Calculated properties

At the GW (G0W0 from PBE) level, ordered Sc0.75Al0.25N (P-43m) (under uniaxial strain of +0.75% in the [110] direction) shows a computed E_g of 3.5 eV. At the LDA level, Cs2CdS2O6 (R-3m) (at 3 GPa) shows a computed E_g of 3.6 eV. According to GW (G0W0 from PBE), NbO2F (P4/mmm) has a computed E_g of 2.2 eV. When NbO2F (alloy, Pm-3m) is measured, the band gap is 3.29 eV (UV-vis diffuse reflectance). At the HSE06@PBE level, a 2D sheet of Sb3InSe2Te4 (uniaxial strain of -0.75% in the sheet plane, transverse to the shortest primitive vector) shows a computed E_g of 0.9 eV. At the GW (G0W0 from PBE) level, ZrSiC2 (P3m1) shows a computed E_g of 1.5 eV. At the PBEsol level, PtCoOSe (R3m) shows a computed E_g of 0.0 eV. According to PBEsol, IrSi (P213) (on the lattice of NiSi) has a computed E_g of 0.0 eV. According to PBE, AuCuPdSn intermetallic (P3m1) has a computed E_g of 0.0 eV. At the PBEsol+D3 level, ordered Sn0.25Si0.75O2 (Pmmm) ((001) biaxial strain, ε = +1%) shows a computed E_g of 2.6 eV. At the PBE level, ordered Ge0.5Si0.5O2 (Cmmm) (under uniaxial strain of -0.8% in the [100] direction) shows a computed E_g of 3.1 eV. According to PBEsol, GaInN2 (P-4m2) (at 1.5 GPa) has a computed E_g of 0.3 eV. In experiments on In0.5Ga0.5N (alloy, wurtzite, P63mc), the band gap is 1.75 eV (film, 295 K, optical absorption). According to HSE06@PBE, ordered MoSe0.5Te1.5 (P3m1) ((0001) biaxial strain, ε = +1.2%) has a computed E_g of 0.9 eV.